First-principles data

| Compound | Space group | Case | Functional | Remark | Result | measured |
|---|---|---|---|---|---|---|
| NbSnS3Se | Pm | - | rev-vdW-DF2 | - | formation energy per atom -0.72 eV per atom | - |
| MnPd5Ni6 | Pmm2 | - | MACE-MPA-0 (machine-learned potential) | - | formation energy per atom 0.04 eV per atom | - |
| Pt3AuSi6 | R-3m | - | MACE-MPA-0 (machine-learned potential) | - | Hill-averaged shear modulus GH 22.04 GPa; E_Hill 62.54 GPa; elastic modulus C11 146.0 GPa; elastic modulus C12 112.9 GPa; elastic modulus C13 102.7 GPa; elastic modulus C33 252.7 GPa | - |
| Sc2Sb2Se3Te3 | Imm2 | - | PET-OMat-S (machine-learned potential) | without LO-TO splitting | highest Γ-point phonon frequency 249 cm-1 | - |
| LiYbRhSb | F-43m | - | r²SCAN+rVV10 | - | formation energy per atom -0.79 eV per atom | - |
| C14H14N4S6 | P-1 | - | r2SCAN | - | calculated band gap 0.43 eV | - |
| BaSr2Sc4O9 | R-3m | - | mBEEF | - | CBM effective mass 0.78 m_0 | - |
| Pd5Li2Sb | I4/mmm | - | PET-OMat-S (machine-learned potential) | - | Hill-averaged shear modulus GH 33.01 GPa; E_Hill 89.03 GPa; elastic modulus C11 147.1 GPa; elastic modulus C12 54.86 GPa; elastic modulus C13 91.78 GPa; elastic modulus C33 110.9 GPa | - |
| VGeO4 | Cmmm | - | r2SCAN | - | cell volume per atom 9.6 A^3/atom | - |
| Sc4Hf2TlIn | P4/mmm | -0.75% biaxial strain in the (001) plane | HSE06 | - | cell volume per atom 23.0 A^3/atom | - |
| AuCu2Li | I-4m2 | on the lattice of AuCu2Mg | r²SCAN+SOC | - | electronic DOS in a window of about ±0.2 eV centered on the Fermi energy 0.276 states/eV per atom; mean carrier speed at the Fermi energy 9.466 10⁵ m/s | - |
| TiOsFeAl | F-43m | +3.6% biaxial strain in the (001) plane | LDA | - | net spin moment 0.15 Bohr magnetons per atom | - |
| NbCo3Ge2 | P63/mmc | - | MACE-MPA-0 (machine-learned potential) | without LO-TO splitting | highest Γ-point phonon frequency 273 cm-1 | - |
| Mn2FeSi | F-43m | - | PBEsol | doubtful | formation energy per atom -0.41 eV per atom | - |
| nitronium nitrate (dinitrogen pentoxide) | P63/mmc | - | rev-vdW-DF2 | - | cell volume per atom 11.6 A^3/atom | volume 11.89 Å³/atom (diffraction) |
| Mn2Ni3 | R-3m | -3.6% biaxial strain in the (10-10) plane, other dimensions held | PBEsol | - | average nearest-neighbour interatomic distance 2.342 angstrom; d_min(Mn–first shell) 2.325 angstrom; largest Mn–ligand distance in the first coordination shell 2.419 angstrom | - |